At the Boltzmann equation in r²SCAN level, cadmium palladium oxide (Cd6PdO8) (Fm-3m) shows a share of the lattice thermal conductivity that is tunnelling between modes in r2SCAN at 300 K of 6.85 %, a ratio of the best direction's lattice thermal conductivity to the worst's at 300 K by the Boltzmann equation in r2SCAN of 1.00, a lattice thermal conductivity in its worst direction at 300 K by the Boltzmann equation in r2SCAN of 5.64 W/(m K), a mean width of the phonons, as a share of their frequency, in r2SCAN at 300 K of 4.1 % and a mean lattice thermal conductivity at 300 K by the Boltzmann equation in r2SCAN of 5.64 W/(m K).
According to Boltzmann equation in r²SCAN, strontium orthostannate (Imma) has a share of the lattice thermal conductivity that is tunnelling between modes in r2SCAN at 300 K of 9.26 %, a ratio of the best direction's lattice thermal conductivity to the worst's at 300 K by the Boltzmann equation in r2SCAN of 1.26, a lattice thermal conductivity in its worst direction at 300 K by the Boltzmann equation in r2SCAN of 4.46 W/(m K), a mean width of the phonons, as a share of their frequency, in r2SCAN at 300 K of 2.3 % and a mean lattice thermal conductivity at 300 K by the Boltzmann equation in r2SCAN of 4.90 W/(m K).
At the Boltzmann equation in r²SCAN level, Cu2GeTe2Se (Cmc21) shows a share of the lattice thermal conductivity that is tunnelling between modes in r2SCAN at 300 K of 2.32 % and a mean width of the phonons, as a share of their frequency, in r2SCAN at 300 K of 1.6 %.
At the Boltzmann equation in r²SCAN level, strontium calcium oxide (Sr3CaO4) (I4/mmm) shows a share of the lattice thermal conductivity that is tunnelling between modes in r2SCAN at 300 K of 5.45 %, a ratio of the best direction's lattice thermal conductivity to the worst's at 300 K by the Boltzmann equation in r2SCAN of 1.06, a lattice thermal conductivity in its worst direction at 300 K by the Boltzmann equation in r2SCAN of 6.31 W/(m K), a mean width of the phonons, as a share of their frequency, in r2SCAN at 300 K of 5.8 % and a mean lattice thermal conductivity at 300 K by the Boltzmann equation in r2SCAN of 6.56 W/(m K).
According to Boltzmann equation in r²SCAN, silver cadmium gallium telluride (AgCdGaTe3) (Cm) has a share of the lattice thermal conductivity that is tunnelling between modes in r2SCAN at 300 K of 3.45 %, a ratio of the best direction's lattice thermal conductivity to the worst's at 300 K by the Boltzmann equation in r2SCAN of 1.27, a lattice thermal conductivity in its worst direction at 300 K by the Boltzmann equation in r2SCAN of 1.74 W/(m K), a mean width of the phonons, as a share of their frequency, in r2SCAN at 300 K of 3.3 % and a mean lattice thermal conductivity at 300 K by the Boltzmann equation in r2SCAN of 1.92 W/(m K).
According to Boltzmann equation in r²SCAN, Mg3IrO6 (R-3) has a share of the lattice thermal conductivity that is tunnelling between modes in r2SCAN at 300 K of 11.26 % and a mean width of the phonons, as a share of their frequency, in r2SCAN at 300 K of 2.5 %.
According to Boltzmann equation in r²SCAN, barium indium tantalum oxide (Ba4InTaO8) (Cmmm) has a share of the lattice thermal conductivity that is tunnelling between modes in r2SCAN at 300 K of 11.3 %, a ratio of the best direction's lattice thermal conductivity to the worst's at 300 K by the Boltzmann equation in r2SCAN of 1.35, a lattice thermal conductivity in its worst direction at 300 K by the Boltzmann equation in r2SCAN of 2.65 W/(m K), a mean width of the phonons, as a share of their frequency, in r2SCAN at 300 K of 3.3 % and a mean lattice thermal conductivity at 300 K by the Boltzmann equation in r2SCAN of 3.22 W/(m K).
According to Boltzmann equation in r²SCAN, copper tantalum niobium sulfide (Cu6TaNbS8) (P-4m2) has a share of the lattice thermal conductivity that is tunnelling between modes in r2SCAN at 300 K of 2.80 %, a ratio of the best direction's lattice thermal conductivity to the worst's at 300 K by the Boltzmann equation in r2SCAN of 1.03, a lattice thermal conductivity in its worst direction at 300 K by the Boltzmann equation in r2SCAN of 4.04 W/(m K), a mean width of the phonons, as a share of their frequency, in r2SCAN at 300 K of 2.3 % and a mean lattice thermal conductivity at 300 K by the Boltzmann equation in r2SCAN of 4.07 W/(m K).
According to Boltzmann equation in r²SCAN, Hf2CN4 (P-3m1) has a share of the lattice thermal conductivity that is tunnelling between modes in r2SCAN at 300 K of 5.78 %, a ratio of the best direction's lattice thermal conductivity to the worst's at 300 K by the Boltzmann equation in r2SCAN of 1.18, a lattice thermal conductivity in its worst direction at 300 K by the Boltzmann equation in r2SCAN of 3.21 W/(m K), a mean width of the phonons, as a share of their frequency, in r2SCAN at 300 K of 3.7 % and a mean lattice thermal conductivity at 300 K by the Boltzmann equation in r2SCAN of 3.59 W/(m K).
According to Boltzmann equation in r²SCAN, Ga2Cu2SeS3 (C2) has a share of the lattice thermal conductivity that is tunnelling between modes in r2SCAN at 300 K of 1.37 %, a ratio of the best direction's lattice thermal conductivity to the worst's at 300 K by the Boltzmann equation in r2SCAN of 1.15, a lattice thermal conductivity in its worst direction at 300 K by the Boltzmann equation in r2SCAN of 8.55 W/(m K), a mean width of the phonons, as a share of their frequency, in r2SCAN at 300 K of 2.5 % and a mean lattice thermal conductivity at 300 K by the Boltzmann equation in r2SCAN of 9.21 W/(m K).
At the Boltzmann equation in r²SCAN level, thallium copper zirconium selenide (TlCuZrSe3) (Cmcm) shows a share of the lattice thermal conductivity that is tunnelling between modes in r2SCAN at 300 K of 18.63 %, a mean width of the phonons, as a share of their frequency, in r2SCAN at 300 K of 5.6 % and a mean lattice thermal conductivity at 300 K by the Boltzmann equation in r2SCAN of 1.06 W/(m K). Measurements on it find a thermal conductivity of 1.15 W/(m K) (295 K).
According to Boltzmann equation in r²SCAN, MgZn3O4 (Cm) has a share of the lattice thermal conductivity that is tunnelling between modes in r2SCAN at 300 K of 0.63 %, a ratio of the best direction's lattice thermal conductivity to the worst's at 300 K by the Boltzmann equation in r2SCAN of 1.22, a lattice thermal conductivity in its worst direction at 300 K by the Boltzmann equation in r2SCAN of 26.29 W/(m K), a mean width of the phonons, as a share of their frequency, in r2SCAN at 300 K of 0.9 % and a mean lattice thermal conductivity at 300 K by the Boltzmann equation in r2SCAN of 28.29 W/(m K).
At the Boltzmann equation in r²SCAN level, Ruddlesden–Popper Sn2Ba3O7 shows a share of the lattice thermal conductivity that is tunnelling between modes in r2SCAN at 300 K of 5.46 %, a ratio of the best direction's lattice thermal conductivity to the worst's at 300 K by the Boltzmann equation in r2SCAN of 1.88, a lattice thermal conductivity in its worst direction at 300 K by the Boltzmann equation in r2SCAN of 3.32 W/(m K), a mean width of the phonons, as a share of their frequency, in r2SCAN at 300 K of 2.3 % and a mean lattice thermal conductivity at 300 K by the Boltzmann equation in r2SCAN of 5.28 W/(m K).
According to Boltzmann equation in r²SCAN, osmium tetraphosphide (P21/c) has a share of the lattice thermal conductivity that is tunnelling between modes in r2SCAN at 300 K of 1.12 %, a ratio of the best direction's lattice thermal conductivity to the worst's at 300 K by the Boltzmann equation in r2SCAN of 1.31, a lattice thermal conductivity in its worst direction at 300 K by the Boltzmann equation in r2SCAN of 20.99 W/(m K), a mean width of the phonons, as a share of their frequency, in r2SCAN at 300 K of 0.3 % and a mean lattice thermal conductivity at 300 K by the Boltzmann equation in r2SCAN of 24.70 W/(m K).